Calculated properties

Formula  Symmetry  System  Theory  Remark  Result  measured
AlB2-type scandium diboride  -  at a pressure of 3 GPa  RPBE  -  density of states within about 0.2 eV of the Fermi energy 0.299 states/eV per atom; mean carrier speed at the Fermi energy 6.087 10⁵ m/s  -
B4PN3  P-43m  -  GFN1-xTB (tight binding)  -  average volume per atom 7.4 Å^3/atom  -
zinc-blende indium phosphide  F-43m  at a pressure of 2 GPa  PBEsol  without LO-TO splitting  highest Γ-point phonon frequency 307 1/cm  InP (zincblende, F-43m) at ambient pressure: highest zone-centre phonon = 308.2 cm⁻¹ (4.2 K, quoted from earlier work)
intermetallic WNb  Pm-3m  -  AM05  doubtful  mean carrier speed at the Fermi energy 8.210 10⁵ m/s  -
BeTe  F-43m  at 4 GPa  PET-OMat-S (machine-learned potential)  -  average volume per atom 21.3 Å^3/atom  -
zinc-blende cadmium sulfide  -  -  GW (G0W0 from PBE)  -  calculated band gap 1.93 eV  band gap = 2.42 eV (sphalerite, 298 K)
AlB2-type vanadium diboride  -  -  PBEsol  -  lattice parameter a 2.984 angstrom; lattice parameter c 2.986 angstrom; theoretical density 5.233 g cm⁻³; average distance from each atom to its closest neighbor 1.908 angstrom; mean separation ⟨d⟩ between vanadium and its 12 closest neighbors 2.280 angstrom  a = 2.998, c = 3.056 Å (C32, V-rich), density = 5.1 g/cm³ (hexagonal, theoretical density)
alpha-magnesium  -  -  PBEsol  doubtful  mean carrier speed at the Fermi energy 9.198 10⁵ m/s; ν_VRH 0.273  Poisson's ratio = 0.29 (polycrystal, 295 K)
L11 PtAg  R-3m  -  r²SCAN  without LO-TO splitting  highest Γ-point phonon frequency 179 1/cm  -
Al2BP3  P3m1  -  PBEsol  -  C33 237.6 GPa; C44 46.10 GPa; ν_VRH 0.264; Vickers hardness H_V from an empirical formula 8.299 GPa; longitudinal sound speed in the polycrystalline material 8.282 km s⁻¹; transverse sound velocity v_t of the polycrystalline aggregate 4.688 km s⁻¹  -
blue gold (In2Au)  -  +2% biaxial strain parallel to (111)  PET-MAD-S 1.6 (machine-learned potential)  -  average volume per atom 24.1 Å^3/atom  unstrained In2Au (Fm-3m): volume = 22.91 Å³/atom (diffraction)
BN  P63/mmc  -  rev-vdW-DF2  -  average volume per atom 5.4 Å^3/atom  BN (F-43m): volume = 5.91 Å³/atom (diffraction)
intermetallic Nb2TaRu3  P4/mmm  -  r²SCAN  -  density of states within about 0.2 eV of the Fermi energy 0.950 states/eV per atom; Voigt–Reuss–Hill shear modulus 63.38 GPa; Young's modulus (Voigt–Reuss–Hill average) 175.2 GPa; C11 366.0 GPa; C12 185.7 GPa; C13 202.6 GPa  -
T2-MgAl2C2  P-3m1  +2% uniaxial strain along [11-20], other dimensions held  PBE  doubtful  hole effective mass (harmonic mean over directions) 0.642 m₀  -
intermetallic ZrGa3  I4/mmm  -  r²SCAN  -  average volume per atom 17.2 Å^3/atom  volume = 17.21 Å³/atom (diffraction)
rock-salt potassium iodide  -  -  PBEsol  -  lattice parameter a 7.014 angstrom; theoretical density 3.195 g cm⁻³; average distance from each atom to its closest neighbor 3.507 angstrom  a = 7.066 Å (cubic), density = 3.128 g/cm³ (cubic, single crystal, 300 K)
intermetallic RuCuNb2  P4/mmm  -  PBEsol  -  C13 189.3 GPa; C33 243.2 GPa; C44 75.03 GPa; ν_VRH 0.382; longitudinal sound speed in the polycrystalline material 5.412 km s⁻¹; transverse sound velocity v_t of the polycrystalline aggregate 2.365 km s⁻¹  -
L12 Pt3Sc  Pm-3m  -  PBEsol  -  heat of formation -1.06 eV atom⁻¹  formation enthalpy = -380 kJ/mol
rock-salt tantalum carbide  -  at a pressure of 5 GPa  PET-OMAD-S (machine-learned potential)  -  longitudinal sound speed in the polycrystalline material 6.041 km s⁻¹; transverse sound velocity v_t of the polycrystalline aggregate 3.295 km s⁻¹; Debye temperature from elastic constants 495.5 K  TaC (rock salt, Fm-3m) at ambient pressure: Debye temperature = 590 K (powder, calorimetric, specific heat)
molybdenum phosphide  I4_1md  -  PBE  -  average volume per atom 14.6 Å^3/atom  MoP (P-6m2): volume = 14.35 Å³/atom (diffraction)
intermetallic La2Bi  I4/mmm  -  vdW-DF  doubtful: it includes the strain energy of another functional's geometry  heat of formation -0.70 eV atom⁻¹  -
Cs4I3Cl  Im-3m  -  PBEsol  -  ⟨ε_∞⟩ 3.341; polarization-averaged long-wavelength refractive index 1.828; birefringence (n_e − n_o) 0.000  -
NaTlO2  R-3m  at 4.5 GPa  WC  -  hole effective mass (harmonic mean over directions) 1.070 m₀  -
body-centered cubic rubidium  -  -  SevenNet-0 (machine-learned potential)  doubtful: the result may have an error that comes from the set-up or the analysis  average volume per atom 102.5 Å^3/atom  volume = 88.23 Å³/atom (77 K, diffraction)